crystal	symmetry	measured	method	incompressibility [GPa]
Cu3CrSe4	P-43m, cubic	-	DFT-r2SCAN	37
Ca2AlO3Br	P4/nmm, tetragonal	-	DFT-r2SCAN	46
Co2GaAl	P4/mmm, tetragonal	-	DFT-r2SCAN	184
MnTi16Sn3O40	P1, triclinic	-	DFT-r2SCAN	198
galaxite (MnAl2O4)	-	bulk modulus = 200 GPa (single crystal, Brillouin scattering)	r2SCAN+U	199
FeCrTeO6	P4_2nm, tetragonal	-	r2SCAN+rVV10	217
HfNbN2	P4/mmm, tetragonal	-	DFT-r2SCAN	300
CsCl-type LiPd	Pm-3m, cubic	-	DFT-PBEsol	86
Gd2W2O9	P2_1/c, monoclinic	-	DFT-r2SCAN	132
spinel CdIn2O4	Fd-3m, cubic	-	DFT-r2SCAN	147
NaEuHg6	P-6m2, hexagonal	-	DFT-r2SCAN	35
Mn9Fe4Ga11	Cmmm, orthorhombic	-	DFT-r2SCAN	98
Al2SiO5	Cmcm, orthorhombic	Al2SiO5 (sillimanite, Pnma): bulk modulus = 171 GPa (isothermal, K' refined as 4(3))	DFT-r2SCAN	237
La2WN3	Immm, orthorhombic	-	DFT-r2SCAN	157
CaMn4O8	P2_1/c, monoclinic	-	DFT-r2SCAN	122
HfTaGaC	P-3m1, trigonal	-	DFT-r2SCAN	177
LiMgPdGa	F-43m, cubic	-	r2SCAN+rVV10	88
La5Sb4Te	Immm, orthorhombic	-	r2SCAN+rVV10	58
InSn2Sb	I-42d, tetragonal	-	r2SCAN+rVV10	42
Ti16Si31As	C2, monoclinic	-	DFT-r2SCAN	148
TcFe3Ga2	Cmmm	-	DFT-r2SCAN	160
defect chalcopyrite CdGa2Se4	-	bulk modulus = 41.5 GPa (experimental value quoted from Grzechnik et al.)	DFT-r2SCAN	38
alpha-BaAl2Ge2	-	-	r2SCAN+rVV10	60
CoAl31Bi16P16	C2, monoclinic	-	r2SCAN+rVV10	66